At the DFT-HSE06 level, Na3NbOF6 (P212121) shows a computed direct band gap of 7.23 eV and a computed E_g^SOC of 7.20 eV.
At the DFT-HSE06 level, MgCo2(PO4)2F2 (P-1, #2) shows a computed direct band gap of 2.44 eV.
According to r²SCAN+rVV10, CsRb2InP2 (Ibam, #72) has a computed direct band gap of 0.88 eV.
At the DFT-HSE06 level, BaPb2SnBr8 (P2/m, #10) shows a computed direct band gap of 3.18 eV, a computed E_g^SOC of 2.43 eV and a computed lowest direct bandgap including spin-orbit interaction of 2.71 eV.
According to DFT-HSE06, Rb2NbCl4F2 (C2/m, #12) has a computed direct band gap of 2.57 eV.
At the DFT-HSE06 level, Fr5PaO5 (C2/m, #12) shows a computed direct band gap of 2.38 eV, a computed E_g^SOC of 2.15 eV and a computed lowest direct bandgap including spin-orbit interaction of 2.22 eV.
At the DFT-r2SCAN level, half-Heusler HfNiSi shows a computed direct band gap of 1.43 eV and a computed E_g^SOC of 0.80 eV.
At the DFT-HSE06 level, W2MoTe2Se2S2 (P3m1, #156) shows a computed direct band gap of 0.28 eV and a computed E_g^SOC of 0.00 eV.
According to GW (G0W0 from HSE06), Hg2ZnTe3 (Cc) has a computed direct band gap of 0.81 eV, a QP renormalization factor Z_VBM of 0.75 and a spectral weight of the quasiparticle peak at the CBM of 0.77.
At the DFT-HSE06 level, ordered Ba3As1.5P0.5 (P21/c, #14) shows a computed direct band gap of 1.29 eV and a computed E_g^SOC of 1.29 eV.
According to DFT-HSE06, Tl2NpPu2S6 (C2/m, #12) has a computed direct band gap of 1.85 eV.
According to DFT-HSE06, Tl2TcI4Br2 (C2/m) has a computed direct band gap of 1.68 eV.
According to DFT-r2SCAN, Cs3Ag(PO4)2 (C2/m, #12) has a computed direct band gap of 1.16 eV.
At the DFT-HSE06 level, Cs2MgHF3 (Immm, #71) shows a computed direct band gap of 6.32 eV and a computed E_g^SOC of 5.74 eV.
In the lab, ZnS (cubic, F-43m) shows a band gap of 3.8 eV (single crystal). In the lab, ZnS (phase not stated) shows a band gap of 3.54 eV (300 K, direct). According to DFT-HSE06, ZnS (P3m1) has a computed direct band gap of 3.41 eV and a computed E_g^SOC of 3.39 eV.
At the DFT-HSE06 level, Mn3Sc3S8 (C2/m, #12) shows a computed direct band gap of 1.16 eV.
At the DFT-HSE06 level, RbPuF4 (Pnma) shows a computed direct band gap of 3.69 eV.
At the DFT-HSE06 level, Rb2PbCl4 (Pbam) shows a computed direct band gap of 4.68 eV, a computed E_g^SOC of 3.71 eV and a computed lowest direct bandgap including spin-orbit interaction of 4.10 eV.
According to DFT-HSE06, Y(SeO3)F (P21/m, #11) has a computed direct band gap of 5.60 eV and a computed E_g^SOC of 5.49 eV.
According to r²SCAN+rVV10, Cs3CaGe2Br9 (P-3m1, #164) has a computed direct band gap of 2.38 eV.
At the DFT-HSE06 level, LaZnFeTiO6 (Pc, #7) shows a computed direct band gap of 3.82 eV.
According to DFT-HSE06, C13H8BrClFNO (P-1, #2) has a computed direct band gap of 3.04 eV and a computed E_g^SOC of 2.99 eV.
According to DFT-HSE06, La2YScS6 (P21/c) has a computed direct band gap of 3.08 eV and a computed E_g^SOC of 3.07 eV.
In the lab, Li2ZnGeS4 (α, orthorhombic) shows a band gap of 4.07 eV. In the lab, Li2ZnGeS4 (β, monoclinic, Pc) shows a band gap of 3.49 eV. At the DFT-HSE06 level, alpha-Li2ZnGeS4 shows a computed direct band gap of 3.90 eV and a computed E_g^SOC of 3.88 eV.
According to DFT-HSE06, Na3In2RhO6 (C2/m) has a computed direct band gap of 3.37 eV and a computed E_g^SOC of 3.20 eV.
At the r²SCAN+rVV10 level, BiCuTe2 (Pnma, #62) shows a computed direct band gap of 0.71 eV and a computed E_g^SOC of 0.15 eV.
At the DFT-HSE06 level, Hf2N2Te (Immm, #71) shows a computed direct band gap of 1.65 eV, a computed E_g^SOC of 1.55 eV and a computed lowest direct bandgap including spin-orbit interaction of 1.62 eV.
At the DFT-HSE06 level, Na2PaBr6 (P-31c, #163) shows a computed direct band gap of 3.39 eV.
According to DFT-HSE06, ZrTiPd2Sn2 (Pm) has a computed direct band gap of 0.69 eV, a computed E_g^SOC of 0.66 eV and a computed lowest direct bandgap including spin-orbit interaction of 0.66 eV.
At the r²SCAN+rVV10 level, Cs2OsCl5F (I4mm) shows a computed direct band gap of 0.63 eV and a computed E_g^SOC of 0.37 eV.
At the GW (G0W0 from r²SCAN) level, germanium difluoride (GeF2) (P212121, #19) shows a computed direct band gap of 7.19 eV, a QP renormalization factor Z_VBM of 0.81, a spectral weight of the quasiparticle peak at the CBM of 0.83, a computed E_g^SOC of 6.82 eV and a computed lowest direct bandgap including spin-orbit interaction of 7.16 eV.
Experimentally, Ag3AsO4 (P-43n) has a band gap of 1.55 eV (powder, diffuse reflectance). At the DFT-HSE06 level, silver(I) arsenate (Ag3AsO4) (C2/c, #15) shows a computed direct band gap of 1.80 eV and a computed E_g^SOC of 1.29 eV.